crystal  symmetry  system  functional  remark  result  measured
trigonal ZnCdSSe  P3m1, no. 156  (11-20) surface plane, 8.1-Å-thick slab  DFT (PBEsol)  -  average nearest-neighbor distance 2.361 Å; height difference between the highest and lowest nuclei in the film 6.480 Å; min. internuclear distance 2.242 Å  -
tetragonal Ca3BN3  P4/mmm, no. 123  (110) surface plane, 10.1-Å-thick slab  DFT (PBE)  -  computed band gap 0.77 eV  -
La2I3Br3  P3  neutral Br-on-I antisite, 24-atom cell, from the pure elements  DFT (PBE)  doubtful: it includes the strain energy of another functional's geometry  defect formation enthalpy ΔH_f -0.68 eV  -
orthorhombic Ti2MoNbSi4  Pmm2, no. 25  hafnium atom occupying a titanium lattice site (next to 4 Mo and 6 Si), substitution level 1/8  DFT (PBEsol)  -  substitution energy E_sub 0.40 eV  -
Ga3AlTe2SeS  -  2D slab  PBEsol+D3  doubtful  ionization potential (IP) 5.46 eV  -
orthorhombic Sn2Zn3Pt3  Pmm2, no. 25  -  optB88-vdW  -  electronic DOS in a window of about ±0.4 eV centered on the Fermi energy 0.341 states/eV per atom  -
monoclinic In3Sc4N7  C2/m, no. 12  -  DFT (PBE)  -  lattice constant a 5.641 Å; cell length b 3.257 Å; lattice parameter c 18.64 Å  -
rhombohedral Al3GaP2Sb2  R3m, no. 160  (11-20) surface plane, 10.4-Å-thick slab  DFT (PBE)  -  surface energy 0.48 J m⁻²  -
NiGe  -  (100)-oriented film, approximately 8 Å thick  optB86b-vdW  -  electronic DOS in a window of about ±0.2 eV centered on the Fermi energy 0.547 states/eV per atom  -
Pt  Fm-3m  (001) surface, 5.9 Å film  RPBE  doubtful: it includes the strain energy of another functional's geometry  surface energy 1.58 J m⁻²  Pt (Fm-3m): mean surface energy = 2.28 J/m² (at the melting point)
hexagonal AlGaSr  P-6m2, no. 187  -  DFT-LDA  doubtful: it includes the strain energy of another functional's geometry  E_f -0.45 eV per atom  -
wurtzite ZnSe  P63mc  (10-10) surface, 10.3 Å film  HSE06@PBE  -  ionization potential (IP) 6.32 eV  ZnSe (phase not stated): ionisation energy = 6.82 eV (photothreshold)
RuNiSi2  P21  -  MACE-MPA-0 (machine-learned potential)  without LO-TO splitting  top zone-centre optical mode 373 1/cm  -
trigonal CoMoGe  P31m, no. 157  arsenic atom occupying a germanium lattice site (next to 3 Co and 6 Mo), substitution level 1/9  DFT (PBE)  -  electronic DOS in a window of about ±0.4 eV centered on the Fermi energy 1.018 states/eV per atom; spin polarization near the Fermi level -18.46 %; total magnetic moment per cell 11.37 Bohr magnetons; largest on-site spin moment 0.841 Bohr magnetons  -
Sn2GeSe6  C2/m  sheet, 2 layers  PBE+D3(BJ)  -  computed direct band gap 0.250 eV  -
MnS  R-3m  Fe substituting for Mn, 1 in 14  PBE+rVV10L+U  -  computed maximum bandgap in the neighbourhood of the Fermi energy 1.532 eV; computed HOMO-LUMO energy gap ΔE_HL 0.000 eV  -
monoclinic As2Se3  C2/m, no. 12  2D slab, 1 layer thick  revPBE+D3(BJ)  -  ionization potential (IP) 5.00 eV  -
rhombohedral AlGa4N3P2  R3m, no. 160  -  MACE-MPA-0 (machine-learned potential)  -  volume per atom 14.7 Å3/atom  -
cubic TiSrO3  -  neutral strontium vacancy defect, 35-atom supercell  DFT (PBEsol)  doubtful  total magnetic moment per cell 1.959 Bohr magnetons  -
cubic EuMg  Pm-3m, no. 221  -  MACE-MPA-0 (machine-learned potential)  -  volume per atom 32.6 Å3/atom  -
orthorhombic SnInAg  Amm2, no. 38  -  PET-OMAD-S (machine-learned potential)  -  volume per atom 22.5 Å3/atom  -
monoclinic InSc2Y2N5  C2/m, no. 12  carbon atom occupying a nitrogen lattice site (next to 2 In, 1 Sc and 3 Y), substitution level 1/15  HSE06+D3(BJ)-ATM  doubtful  computed maximum bandgap in the neighbourhood of the Fermi energy 0.842 eV; total magnetic moment per cell 1 Bohr magnetons; largest on-site spin moment 0.418 Bohr magnetons  -
HfSnS2Se2  Pm  sheet, 2 layers  r2SCAN meta-GGA  -  computed band gap 0.00 eV  -
Sn4Si3GeO16  Immm  -  DFT (PBEsol)  -  E_f -2.02 eV per atom  -
In4TeSSe2  Cm  sheet, 2 layers  HSE06@PBE  -  computed direct band gap 1.600 eV  -
trigonal InCuS2  P3m1, no. 156  (11-20) surface plane, 5.9-Å-thick slab  SCAN  -  electron affinity (EA) 4.58 eV  InCuS2 (chalcopyrite, I-42d): electron affinity = 4.04 eV
tetragonal GaIn2P3  I-4m2, no. 119  (100) surface plane, 6.1-Å-thick slab  DFT-LDA  -  ionization potential (IP) 5.36 eV  -
nevskite (BiSe)  P-3m1, no. 164  neutral bismuth vacancy defect (site 2 of 3), Bi-rich limit, 36-atom supercell  PBE+D3(BJ)  -  defect formation enthalpy ΔH_f 1.76 eV  -
vacancy-ordered double perovskite SnCs2I6  -  (111) surface plane, 7.0-Å-thick slab  r2SCAN meta-GGA  -  ionization potential (IP) 6.06 eV  SnCs2I6 (Fm-3m): ionisation energy = 5.94 eV (powder, 300 K, UPS)
alpha-quartz GeO2  P3221  (0001) surface, 9.5 Å film  DFT (PBEsol)  -  surface energy 0.67 J m⁻²  -
monoclinic B4N3P  Cm, no. 8  (010) surface plane, 6.8-Å-thick slab  DFT (PBEsol)  -  surface energy 0.66 J m⁻²  -
rhombohedral AlScYLaO6  R3, no. 146  strontium atom occupying a lanthanum lattice site, substitution level 1/4  DFT (PBE)  -  lattice constant a 5.568 Å; lattice parameter c 13.48 Å; average bond length at the dopant site (3 nearest neighbors) 2.450 Å; atomic volume change ΔΩ/Ω_0 0.170 %  -